AgLaSb2 (space group No. 129) | r²SCAN+rVV10 | lattice parameter along the a axis: 4.388 Å | c-axis length: 10.976 Å [lab value: a = 4.391, c = 10.848 Å (tetragonal ZrCuSi2-type, powder XRD)]
alpha-P4S3 | r2SCAN meta-GGA | lattice parameter along the a axis: 10.720 Å | c-axis length: 14.385 Å [lab value: a = 10.456, b = 9.548, c = 13.625 Å (diffraction, on the paper's own axes)]